First-principles data

## Cu3AsS3Se (space group Ama2, no. 40)
DFT (PBEsol) results
mean density of states in a window of roughly ±0.4 eV centred on E_F: 0.325 states/eV per atom
relative energy vs. Cm ordering: 2.853 meV per atom

## La9Ni2Sn3 intermetallic (space group P-3m1, no. 164)
SG4 results
mean density of states in a window of roughly ±0.4 eV centred on E_F: 0.997 states/eV per atom

## hafnium molybdenum tin sulfide (HfMoSn2S8) (space group C2/m, no. 12), (001) biaxial strain, ε = -0.8%
r²SCAN-L results
mean density of states in a window of roughly ±0.4 eV centred on E_F: 0.452 states/eV per atom

## LTO lanthanum cuprate
DFT (r2SCAN) results
mean density of states in a window of roughly ±0.4 eV centred on E_F: 0.141 states/eV per atom

## Ba2Mg4CoPt intermetallic (space group Amm2, no. 38), 67% unlike-species pairs, Amm2 ordering
DFT (PBEsol) results
mean density of states in a window of roughly ±0.4 eV centred on E_F: 0.784 states/eV per atom
spin polarisation of the electronic states near the Fermi level: -11.53 %
largest local spin magnetic moment μ_spin: 0.302 μB

## barium scandium bismuth oxide (Ba7ScBi2O2) (space group I4/mmm, no. 139)
vdW-DF-cx results
mean density of states in a window of roughly ±0.4 eV centred on E_F: 0.784 states/eV per atom

## Nb7C2N5 (space group Immm, no. 71), (010) biaxial strain, ε = +2%
SCAN+rVV10 results
mean density of states in a window of roughly ±0.4 eV centred on E_F: 0.409 states/eV per atom

## cobalt silver antimonide (CoAg2Sb8) (space group P-1, no. 2), fixed CoNi2Sb8 cell
LDA (VWN) results
mean density of states in a window of roughly ±0.4 eV centred on E_F: 0.443 states/eV per atom

## silver manganese vanadium sulfide (Ag3Mn3VS8) (space group R-3m, no. 166)
BEEF-vdW results
mean density of states in a window of roughly ±0.4 eV centred on E_F: 0.537 states/eV per atom
spin polarisation of the electronic states near the Fermi level: 24.61 %
largest local spin magnetic moment μ_spin: 3.355 μB

## Ca2CoNi3 (space group C2/m), on the lattice of Ca2CoPt3
DFT (PBEsol) results
mean density of states in a window of roughly ±0.4 eV centred on E_F: 1.194 states/eV per atom
G_Hill: 28.99 GPa
VRH Young's modulus: 71.57 GPa
largest local spin magnetic moment μ_spin: 1.564 μB
Poisson's ratio (Voigt–Reuss–Hill average): 0.234
polycrystalline longitudinal sound velocity: 4.078 km/s

## Sc10Sb3As5Te2 (space group Amm2)
DFT (PBEsol) results
mean density of states in a window of roughly ±0.4 eV centred on E_F: 0.275 states/eV per atom

## Au7Cu2In2 intermetallic (space group C2/m, no. 12)
DFT (LDA) results
mean density of states in a window of roughly ±0.4 eV centred on E_F: 0.265 states/eV per atom

## LaY2Zn6Al6 intermetallic (space group Fmmm, no. 69)
DFT (r2SCAN) results
mean density of states in a window of roughly ±0.4 eV centred on E_F: 0.276 states/eV per atom
G_Hill: 53.54 GPa
VRH Young's modulus: 133.1 GPa
Poisson's ratio (Voigt–Reuss–Hill average): 0.243
polycrystalline longitudinal sound velocity: 5.526 km/s
v_t (polycrystal): 3.221 km/s

## InGeTe2 (space group Imma, no. 74)
WC results
mean density of states in a window of roughly ±0.4 eV centred on E_F: 0.369 states/eV per atom

## tetragonal V2ZnO4, (001) biaxial strain, ε = +2%
SOGGA results
mean density of states in a window of roughly ±0.4 eV centred on E_F: 0.669 states/eV per atom
largest local spin magnetic moment μ_spin: 1.526 μB
observed: unstrained V2ZnO4 (I41/amd): ordered moment = 0.65 μB (for V, 1.8 K, neutron powder diffraction)

## rock-salt cobalt mononitride
DFT (LDA) results
mean density of states in a window of roughly ±0.4 eV centred on E_F: 1.441 states/eV per atom